First-principles data

titanium niobium carbide (TiNbC) [P3m1] by revPBE -> volume 13.7 Å³ per atom
rock-salt calcium telluride [Fm-3m] by revPBE -> volume 33.6 Å³ per atom [experiment: volume 31.93 Å³/atom (diffraction)]
magnesium silicide [Fm-3m], +1.5% uniaxial deformation along [001] by PBEsol on HSE06 bands + spin-orbit coupling -> electron mobility at 300 K (mean over directions) 501.6 cm²/(V s), electron mobility at 300 K (along the stress) 594.4 cm²/(V s), electron mobility at 300 K (across the stress, on average) 455.2 cm²/(V s), hole mobility at 300 K (mean over directions) 185.4 cm²/(V s), hole mobility at 300 K (along the stress) 166.1 cm²/(V s), hole mobility at 300 K (across the stress, on average) 195.1 cm²/(V s) [experiment: unstrained Mg2Si (Fm-3m): electron mobility 400 cm²/(V s) (298 K); unstrained Mg2Si (antifluorite, Fm-3m): hole mobility 70 cm²/(V s) (298 K)]
MgZn2O3 [P3m1], +1.5% uniaxial strain along [0001] by GW (G₀W₀@PBE) -> calculated smallest direct gap 2.600 eV [experiment: MgZn2O3 (alloy, P63mc): band gap 3.99 eV (film, optical transmission)]
rock-salt scandium mononitride [Fm-3m], -1% uniaxial deformation along [001] by r²SCAN -> energy relative to the unstrained cell 1.366 meV/atom, uniaxial stress, positive in tension -3.916 GPa
TiAg [P4/nmm], on the lattice of TiCd by GGA-PBEsol -> mean distance to the nearest neighbour 2.843 Å, mean distance from the Ag site to its 12 nearest neighbours 3.000 Å
silicon by GGA-PBE (remark: doubtful) -> mean linear thermal expansion coefficient at 300 K 3.035 10⁻⁶/K [experiment: linear thermal expansion coefficient 2.6 10⁻⁶/K (substrate)]
rock-salt MgSe [Fm-3m] by GGA-PBEsol -> volume 20.2 Å³ per atom
CuAu-ordered GaAlN2 [P-4m2] by GGA-PBEsol -> hole mass (harmonic mean over directions) 0.521 m_e, shear modulus (Hill average) 112.1 GPa, Young's modulus (Hill average) 282.2 GPa, elastic constant C11 383.5 GPa, elastic constant C12 51.52 GPa
CrPb2 intermetallic [P6222] by GGA-PBEsol -> density 10.52 g/cm³, mean distance to the nearest neighbour 3.159 Å, lattice constant a 5.542 Å, lattice constant c 8.305 Å, mean distance from the Pb site to its 10 nearest neighbours 3.201 Å
gamma-cuprous bromide by GGA-PBEsol -> longitudinal speed of sound in a polycrystal 3.603 km/s, transverse speed of sound in a polycrystal 1.501 km/s, elastic Debye temperature 180.9 K [experiment: longitudinal speed of sound 3.33 km/s (single crystal, low temperature, resonant Brillouin scattering), Debye temperature 163 K (from elastic constants, from the elastic constants measured by Hanson et al.)]
CuAu-ordered GaAlAs2 [P-4m2], -1.2% uniaxial deformation along [001] by GGA-PBEsol -> transverse speed of sound in a polycrystal 3.021 km/s, elastic Debye temperature 353.2 K
LiIrGa2 [Fm-3m], at 9 GPa by LDA -> calculated band gap 0.00 eV [experiment: LiIrGa2 (Fm-3m) at ambient pressure: band gap 0 eV (a metal, no gap)]
tantalum titanium carbide (TaTi3C4) [Pm-3m] by PET-OMAD-S (machine-learned potential) -> volume 10.2 Å³ per atom
calcite-type sodium nitrate by GGA-PBEsol (remark: without LO-TO splitting) -> highest zone-center phonon frequency 1412 cm⁻¹ [experiment: NaNO3 (R-3c): highest zone-centre phonon 1384 cm⁻¹ (powder, film, micro-Raman)]
yttrium scandium aluminum nitride (YScAlN3) [P3m1] by r²SCAN -> mean electron effective mass 0.31 electron masses
tantalum hafnium carbide (Ta2HfC3) [I4/mmm] by MACE-MPA-0 (machine-learned potential) -> lowest optical phonon at the zone centre (negative if imaginary) 125.6 cm⁻¹
lutetium copper sulfide (LuCuS2) [P3m1] by GGA-PBEsol -> bulk modulus 89 GPa
zinc(II) selenide, under an applied pressure of 0.5 GPa by GGA-PBE -> calculated band gap 1.40 eV [experiment: ZnSe (F-43m) at ambient pressure: band gap 2.82 eV]
beryllium telluride [F-43m], +1.6% biaxial strain parallel to (001) by GGA-PBEsol -> longitudinal speed of sound in a polycrystal 4.671 km/s, transverse speed of sound in a polycrystal 2.820 km/s, elastic Debye temperature 329.1 K
zinc(II) oxide, -2.25% biaxial strain parallel to (0001) by GGA-PBEsol -> volume 11.5 Å³ per atom [experiment: unstrained ZnO (P63mc): volume 11.90 Å³/atom (293 K, diffraction)]
Ti2CGa MAX phase [P63/mmc] by r²SCAN -> volume 13.6 Å³ per atom
ScCu2 [I4/mmm] by GGA-PBEsol -> lattice constant a 3.251 Å, lattice constant c 8.243 Å, density 6.560 g/cm³, mean distance to the nearest neighbour 2.641 Å
rock-salt scandium monosulfide by r²SCAN -> resistivity at 300 K 34.2 μΩ cm [experiment: resistivity 20 μΩ cm (300 K)]